DFT results

| Formula | Symmetry | System | Theory | Remark | Result | observed |
|---|---|---|---|---|---|---|
| MgGaAlSe2STe | P1 | - | HSE06 hybrid DFT | - | calculated minimum direct band gap 2.944 eV; hole eff. mass (directional harmonic avg.) 1.041 mₑ | - |
| K2Ga2As3 | #14 | +2.25% uniaxial strain along [100], other dimensions held | DFT (PBEsol) | - | calculated minimum direct band gap 1.038 eV | - |
| C8H6N2O2S4 | #2 | at 6 GPa | HSE06+D3 | - | calculated minimum direct band gap 1.368 eV | - |
| Sn2SeSO10 | #5 | at 6 GPa | DD-r2SCANH | - | calculated minimum direct band gap 6.265 eV | - |
| GaSH | #1 | - | evGW@r2SCAN | - | calculated minimum direct band gap 4.617 eV | - |
| W2MoSe6 | #187 | +0.75% biaxial strain in the (0001) plane | evGW0@r2SCAN | - | calculated minimum direct band gap 1.975 eV | - |
| CdPb4S4Se | #160 | +2.25% uniaxial strain along [11-20], other dimensions held | HSE06 hybrid DFT | - | calculated minimum direct band gap 1.077 eV | - |
| Mg2Si | Fm-3m | +0.8% uniaxial strain along [111] | HSE06@PBE | - | calculated minimum direct band gap 2.498 eV | unstrained Mg2Si (Fm-3m): smallest direct gap 2.17 eV |
| SrAsP2 | #2 | - | evGW0@PBEsol | - | calculated minimum direct band gap 1.473 eV | - |
| Ca4BiSe2Cl | #139 | - | SCAN+rVV10 | - | calculated minimum direct band gap 1.374 eV | - |
| GaAl3P2Sb2 | #38 | - | DD-RSH-CAM | - | calculated minimum direct band gap 1.134 eV | - |
| Cs2BaTe2 | #72 | - | r2SCAN meta-GGA | - | calculated minimum direct band gap 2.579 eV | - |
| Na2Ba2UO2S4 | #2 | +4.5% biaxial strain in the (001) plane | DD-r2SCANH | - | calculated minimum direct band gap 3.309 eV | - |
| Au2HgGeS4 | #121 | on the lattice of Ag2HgGeS4 | HSE06 hybrid DFT | - | calculated minimum direct band gap 0.267 eV | - |
| SiO2 | #230 | -1.5% biaxial strain in the (111) plane | HSE06 hybrid DFT | - | calculated minimum direct band gap 7.436 eV | unstrained SiO2 (P42/mnm): optical gap 8.75 eV (single crystal, 290 K, optical absorption threshold) |
| SbS2 | #12 | +3% biaxial strain in the (001) plane, other dimensions held | r2SCAN+D3(BJ) | - | calculated minimum direct band gap 1.480 eV | - |
| MgGeO3 | #11 | -1.5% uniaxial strain along [010] | r2SCAN+D3(BJ) | - | calculated minimum direct band gap 4.120 eV | unstrained MgGeO3 (Pbca): optical gap 5.68 eV (polycrystal, 295 K, diffuse reflectance) |
| In3Al2AsSb4 | C2 | - | sX-LDA | - | calculated minimum direct band gap 0.552 eV; median photon energy of the optical transitions 3.287 eV | - |
| Al2O3 | #62 | - | mBJ | - | calculated minimum direct band gap 5.903 eV | Al2O3 (α, R-3c): band gap 8.8 eV (direct) |
| CO2-III | #64 | at 8 GPa | rev-vdW-DF2 | - | calculated minimum direct band gap 6.904 eV | - |
| SiAs | #160 | on the lattice of SiP | HSE06+D3(BJ) | doubtful: the gap is so narrow that the bands may be crossed or inverted | calculated minimum direct band gap 2.761 eV | unstrained SiAs (C2/m): band gap 1.45 eV (powder, diffuse reflectance) |
| CaPAsO6 | #149 | - | revTPSS | - | calculated minimum direct band gap 4.590 eV | - |
| Ga5Al3Se7S | P3m1 | at 1.5 GPa | DSH | - | calculated minimum direct band gap 2.199 eV | - |
| C18H4F4N4S4 | #2 | at 2 GPa | revM06 | - | calculated minimum direct band gap 3.640 eV | - |